Calculated properties

In the lab, In (I4/mmm) shows a plasma energy of 10.9 eV (unrestricted Drude plus two-Lorentz fit). When body-centered tetragonal indium metal is calculated with r2SCAN, the mean density of states in a window of roughly ±0.2 eV centred on EF is 0.422 states/eV per atom, the Fermi velocity averaged over the Fermi surface is 15.78 10⁵ m/s, the free-carrier plasma energy averaged over all directions is 10.85 eV, the Drude plasma frequency for light polarized in the basal plane is 11.06 eV, the Drude plasma frequency for light polarized along c is 10.42 eV and the direction-averaged ρλ is 7.094 10⁻¹⁶ Ω m².
When TaVN (space group No. 156) is calculated with PBEsol, the mean density of states in a window of roughly ±0.2 eV centred on EF is 0.459 states/eV per atom, the Fermi velocity averaged over the Fermi surface is 4.759 10⁵ m/s, the modulus of rigidity (Hill average) is 139.3 GPa, the VRH-averaged elastic modulus E is 355.9 GPa, the elastic stiffness constant C11 is 487.2 GPa and the elastic stiffness constant C12 is 125.9 GPa.
When NiAs-type scandium monotelluride (space group No. 194) is calculated with PBEsol, the mean density of states in a window of roughly ±0.2 eV centred on EF is 0.775 states/eV per atom, the Fermi velocity averaged over the Fermi surface is 3.235 10⁵ m/s, the modulus of rigidity (Hill average) is 36.99 GPa, the VRH-averaged elastic modulus E is 94.43 GPa, the elastic stiffness constant C11 is 98.57 GPa and the elastic stiffness constant C12 is 39.39 GPa.
When ditantalum silicide (space group No. 140) (12 GPa) is calculated with PBEsol, the mean density of states in a window of roughly ±0.2 eV centred on EF is 0.529 states/eV per atom, the free-carrier plasma energy averaged over all directions is 3.496 eV, the Drude plasma frequency for light polarized in the basal plane is 3.184 eV, the Drude plasma frequency for light polarized along c is 4.047 eV, the direction-averaged ρλ is 17.33 10⁻¹⁶ Ω m² and the ab-plane ρ × λ is 18.95 10⁻¹⁶ Ω m².
When Mg2Ni3B (space group R-3m) is calculated with PBEsol, the mean density of states in a window of roughly ±0.2 eV centred on EF is 0.477 states/eV per atom, the modulus of rigidity (Hill average) is 83.39 GPa, the VRH-averaged elastic modulus E is 211.7 GPa, the elastic stiffness constant C11 is 286.1 GPa, the elastic stiffness constant C12 is 89.87 GPa and the elastic stiffness constant C13 is 84.08 GPa.
We ran RPBE on hcp elemental magnesium (space group No. 194) (4 GPa) and found that its mean density of states in a window of roughly ±0.2 eV centred on EF is 0.379 states/eV per atom, its Fermi velocity averaged over the Fermi surface is 9.816 10⁵ m/s, its free-carrier plasma energy averaged over all directions is 7.497 eV, its Drude plasma frequency for light polarized in the basal plane is 7.281 eV, its Drude plasma frequency for light polarized along c is 7.911 eV and its direction-averaged ρλ is 10.01 10⁻¹⁶ Ω m².
When rock-salt titanium(IV) carbide (-1.2% isotropic strain within the (001) plane) is calculated with r2SCAN, the mean density of states in a window of roughly ±0.2 eV centred on EF is 0.129 states/eV per atom, the free-carrier plasma energy averaged over all directions is 3.816 eV, the Drude plasma frequency for light polarized in the basal plane is 3.832 eV, the Drude plasma frequency for light polarized along c is 3.785 eV, the direction-averaged ρλ is 23.43 10⁻¹⁶ Ω m² and the ab-plane ρ × λ is 23.27 10⁻¹⁶ Ω m².
We ran PBEsol on AgAl3 (space group I4/mmm) and found that its mean density of states in a window of roughly ±0.2 eV centred on EF is 0.335 states/eV per atom, its Fermi velocity averaged over the Fermi surface is 13.30 10⁵ m/s, its free-carrier plasma energy averaged over all directions is 10.14 eV, its Drude plasma frequency for light polarized in the basal plane is 10.31 eV, its Drude plasma frequency for light polarized along c is 9.801 eV and its direction-averaged ρλ is 6.721 10⁻¹⁶ Ω m².
We ran PBE on Pt2Al3 (space group No. 164) (+1% strain applied along the [0001] axis) and found that its mean density of states in a window of roughly ±0.2 eV centred on EF is 0.175 states/eV per atom, its strain energy per atom is 1.267 meV per atom and its applied uniaxial stress (σ > 0 for tension) is 2.507 GPa.
When antiperovskite Ti3AlC is calculated with r2SCAN, the mean density of states in a window of roughly ±0.2 eV centred on EF is 0.564 states/eV per atom.
We ran r2SCAN on alpha-elemental tin (+4.5% isotropic strain within the (001) plane) and found that its mean density of states in a window of roughly ±0.2 eV centred on EF is 0.069 states/eV per atom, its strain energy per atom is 27.39 meV per atom and its half-trace of the in-plane stress tensor (compression negative) is 2.556 GPa.
We ran PBE on diplatinum silicide (space group No. 139) and found that its mean density of states in a window of roughly ±0.2 eV centred on EF is 0.255 states/eV per atom and its Fermi velocity averaged over the Fermi surface is 10.44 10⁵ m/s.
We ran WC+SOC on AuIn2 (space group No. 225) (ε_biax = +3% in the (111) plane, all other strains zero) and found that its mean density of states in a window of roughly ±0.2 eV centred on EF is 0.358 states/eV per atom and its Fermi velocity averaged over the Fermi surface is 11.12 10⁵ m/s.
We ran LDA on CuZn (space group No. 227) and found that its mean density of states in a window of roughly ±0.2 eV centred on EF is 0.238 states/eV per atom and its Fermi velocity averaged over the Fermi surface is 13.26 10⁵ m/s.
When IrO2 (space group P42/mnm) (at 3 GPa) is calculated with PBEsol, the mean density of states in a window of roughly ±0.2 eV centred on EF is 0.466 states/eV per atom, the free-carrier plasma energy averaged over all directions is 3.973 eV, the Drude plasma frequency for light polarized in the basal plane is 4.287 eV, the Drude plasma frequency for light polarized along c is 3.255 eV, the direction-averaged ρλ is 11.88 10⁻¹⁶ Ω m² and the ab-plane ρ × λ is 10.63 10⁻¹⁶ Ω m².
When scandium trialuminide (space group No. 221) (in the unit cell of ScPt3) is calculated with LDA, the mean density of states in a window of roughly ±0.2 eV centred on EF is 0.269 states/eV per atom and the Fermi velocity averaged over the Fermi surface is 8.424 10⁵ m/s.
When niccolite (nickel monoarsenide) (+2% isotropic strain within the (11-20) plane) is calculated with LDA (VWN), the mean density of states in a window of roughly ±0.2 eV centred on EF is 0.547 states/eV per atom and the Fermi velocity averaged over the Fermi surface is 5.909 10⁵ m/s.
When TaRe (space group No. 129) is calculated with PBEsol, the mean density of states in a window of roughly ±0.2 eV centred on EF is 0.647 states/eV per atom, the Fermi velocity averaged over the Fermi surface is 3.907 10⁵ m/s, the free-carrier plasma energy averaged over all directions is 5.114 eV, the Drude plasma frequency for light polarized in the basal plane is 5.452 eV, the Drude plasma frequency for light polarized along c is 4.362 eV and the direction-averaged ρλ is 10.32 10⁻¹⁶ Ω m².
We ran PBEsol on L12 ScIn3 and found that its mean density of states in a window of roughly ±0.2 eV centred on EF is 0.491 states/eV per atom, its Fermi velocity averaged over the Fermi surface is 5.945 10⁵ m/s, its free-carrier plasma energy averaged over all directions is 6.194 eV and its direction-averaged ρλ is 10.48 10⁻¹⁶ Ω m².
When NbTiMo (space group No. 107) is calculated with PBE, the mean density of states in a window of roughly ±0.2 eV centred on EF is 1.464 states/eV per atom and the Fermi velocity averaged over the Fermi surface is 3.102 10⁵ m/s.
We ran LDA on Pb2ZnSTe2 (space group No. 164) and found that its mean density of states in a window of roughly ±0.2 eV centred on EF is 0.038 states/eV per atom, its modulus of rigidity (Hill average) is 21.05 GPa, its VRH-averaged elastic modulus E is 56.51 GPa, its elastic stiffness constant C11 is 85.07 GPa, its elastic stiffness constant C12 is 48.42 GPa and its elastic stiffness constant C13 is 46.28 GPa.
When CaNi2P2 (space group No. 139) (in the unit cell of CaNi2Si2) is calculated with LDA, the mean density of states in a window of roughly ±0.2 eV centred on EF is 0.456 states/eV per atom.
When TaW2CN2 (space group No. 187) is calculated with PBEsol, the mean density of states in a window of roughly ±0.2 eV centred on EF is 0.299 states/eV per atom, the modulus of rigidity (Hill average) is 252.0 GPa, the VRH-averaged elastic modulus E is 623.1 GPa, the elastic stiffness constant C11 is 717.3 GPa, the elastic stiffness constant C12 is 211.0 GPa and the elastic stiffness constant C13 is 205.9 GPa.
When B2 HfRu (space group No. 221) is calculated with PBEsol, the mean density of states in a window of roughly ±0.2 eV centred on EF is 0.229 states/eV per atom, the Fermi velocity averaged over the Fermi surface is 7.250 10⁵ m/s, the free-carrier plasma energy averaged over all directions is 4.398 eV and the direction-averaged ρλ is 20.98 10⁻¹⁶ Ω m².